Calculated properties

| crystal | symmetry | system | experiment | functional | remark | result |
|---|---|---|---|---|---|---|
| Cu₃As | No. 221 | - | Cu3As (P-3c1): volume 13.48 Å³/atom (diffraction) | DFT-PBEsol | - | volume 23 Å3/atom |
| BaVBiO₆ | No. 149 | - | - | r2SCAN+D3(BJ)-ATM | - | E_form -2.1 eV/atom |
| Sc₃MgIn₂ | No. 123 | - | - | DFT-PBEsol | without LO-TO splitting | highest phonon wavenumber at q = 0 (without LO–TO splitting) 263 cm-1 |
| K₂TeS₃ | No. 9 | at the lattice parameters of Ag₂TeS₃ | - | DFT-PBEsol | - | calculated lowest direct bandgap 1.494 eV |
| RbIrSe2 | R3m | - | - | SevenNet-l3i5 (machine-learned potential) | without LO-TO splitting | highest phonon wavenumber at q = 0 (without LO–TO splitting) 196 cm-1 |
| Ni₂PdS₄ | No. 65 | at p = 12 GPa | - | PBEsol+DMFT | - | largest local d moment surviving at long times in the paramagnet 0.186 Bohr magnetons; maximum equal-time d-shell moment 1.093 Bohr magnetons; mass enhancement m*/m 1.327 |
| Co₄Rh | No. 87 | - | - | DFT-r2SCAN | - | E_form 0.0 eV/atom |
| Zr₂VC₃ | No. 71 | - | - | PET-MAD-S 1.6 (machine-learned potential) | - | lowest q = 0 optical phonon frequency ν_opt (minus sign if imaginary) 130.4 cm-1 |
| H₂Hg₂O₃ | No. 164 | - | - | r2SCAN+D3(BJ) | - | ρ_calc 9.084 g/cm3; average nearest-neighbor distance 1.574 Å; lattice parameter a 3.548 Å; c 7.565 Å; average nearest-neighbor distance at the 6-coordinate Hg site 2.399 Å |
| K₂AgSb | No. 63 | uniaxial strain ε = -1.5% along [100] | - | DFT-r2SCAN | - | calculated lowest direct bandgap 1.621 eV |
| BaNi₂Si | No. 59 | - | - | r2SCAN+rVV10 | - | electronic DOS in a window of about ±0.2 eV centered on the Fermi energy 0.440 states/eV per atom |
| Sr2ZrTiO6 | C2/m | - | - | r2SCAN+D3(BJ)-ATM | - | E_form -3.6 eV/atom |